## SnCo4Nb8Sb3 [No. 8], at the lattice parameters of Hf8Co4SnSb3
r2SCAN results
magnetic moment: 0.48 μ_B/atom

## C16H11N3 [P-1], at 3 GPa
HSE06+D3 results
maximum distance from H to its first-shell neighbors: 1.083 Å
ΔV/V: -14.75 %

## Al4AgCo2Ir [No. 166]
MACE-MPA-0 (machine-learned potential) results
elastic modulus C44: 48.34 GPa
Poisson's ratio (Hill): 0.341
longitudinal sound speed in the polycrystalline material: 5.406 km s⁻¹
speed of sound (shear waves, polycrystal): 2.654 km s⁻¹
elastic-constant Debye temperature TD: 374.5 K

## GaIn3As3P [No. 123]
r2SCAN results
lattice parameter along the a axis: 3.936 Å
length of lattice vector c: 11.10 Å
mass density: 6.471 g/cm³
avg. NN distance rNN: 2.714 Å
min. As–1NN distance: 2.651 Å
maximum distance from As to its first-shell neighbors: 2.897 Å

## PtIr2Zr [No. 123]
HSE06 results
V/N: 15.5 Å^3/atom

## KBa2O6Br [R-3]
r2SCAN results
V/N: 15.1 Å^3/atom

## Ti2S3Te [No. 156], at p = 2 GPa
LDA+SOC results
electronic density of states near the Fermi level (within about 0.2 eV): 0.371 states/eV per atom

## Li2In2SiS6 [Cc]
PBEsol results
V/N: 21.6 Å^3/atom
observed: volume = 21.87 Å³/atom (296 K, diffraction)

## Ni7Ge [No. 187], under biaxial strain of +2.4% in the (0001) plane
HSE06 results
remark: doubtful: the cell isn't fully relaxed
calculated band gap Eg: 0.00 eV

## Pt3AgCu2Al2 [Pmmm]
HSE06 results
V/N: 14.1 Å^3/atom

## WSBr4 [P-1], at 2 GPa
rev-vdW-DF2 results
conduction-band effective mass: 1.94 m_0

## ZnSr2H6 [No. 164]
SevenNet-0 (machine-learned potential) results
lowest zone-centre optic mode frequency (negative when imaginary): 104.5 cm⁻¹

## SnPt2U [No. 194], under biaxial strain of +2.4% in the (0001) plane
BEEF-vdW results
remark: doubtful
elastic strain energy: 8.171 meV/atom
mean in-plane stress σ∥ (positive = tensile): 2.538 GPa

## silver(I) dicyanamide [No. 62]
LAK results
remark: doubtful: it includes the strain energy of another functional's geometry
E_form: 0.26 eV per atom

## CsGaCl3 [Fm-3m]
r²SCAN+D3(BJ) results
remark: doubtful: it includes the strain energy of another functional's geometry
E_form: -1.71 eV per atom

## Nb3TiS8 [No. 164]
rev-vdW-DF2 results
electronic density of states near the Fermi level (within about 0.4 eV): 0.504 states/eV per atom

## Pd9Fe7 [No. 139]
PBEsol results
remark: not the ground state
V/N: 13.4 Å^3/atom

## MnNi3Y2Ge4 [No. 115], -2.4% (001) biaxial strain, out-of-plane dimension fixed
PBEsol results
calculated band gap Eg: 0.00 eV

## Mo5Ta2 [No. 166]
LDA results
reflectivity at 589 nm: 60.38 %
n(589 nm): 3.832
extinction coefficient κ (λ = 589 nm): 3.917
n(193 nm): 0.962
extinction coefficient κ (λ = 193 nm): 2.966

## C36H32O4 [P-1], at 2 GPa
r²SCAN+D3(BJ) results
V/N: 8.1 Å^3/atom
observed: C36H32O4 (P-1) at ambient pressure: volume = 9.75 Å³/atom (293 K, diffraction)

## Ni4Y2MgSi3 [No. 115]
PBEsol results
E_form: -0.75 eV per atom

## Sn3MgC [No. 221]
LDA results
remark: doubtful: it includes the strain energy of another functional's geometry
E_form: 0.77 eV per atom

## C10H8N6 [No. 4], at p = 1 GPa
HSE06+D3 results
calculated band gap Eg: 4.86 eV

## MnInLi2Se4 [No. 10]
r2SCAN results
average of the 6 shortest interatomic distances from the In site: 2.732 Å